| formula | space group | case | functional | theoretical smallest valence-to-conduction band gap at the same k-point [eV] | measured |
|---|---|---|---|---|---|
| trirutile magnesium ditantalate | - | P = 4 GPa | HSE06@PBE | 4.890 | MgTa2O6 (P42/mnm): optical gap = 4.28 eV (at an unstated temperature, from the absorption edge in transmission, on a single crystal) |
| GaB5N4P2 | Amm2 | P = 3 GPa | HSE06@PBE | 1.163 | - |
| Ba2ScTaO6 | Pmm2 | uniaxial strain ε = +3% along [100] | B3LYP | 2.992 | unstrained Ba2ScTaO6 (Fm-3m): band gap = 4.66 eV (powder, diffuse reflectance) |
| InGa3P3As | Amm2 | - | HSEsol | 1.646 | - |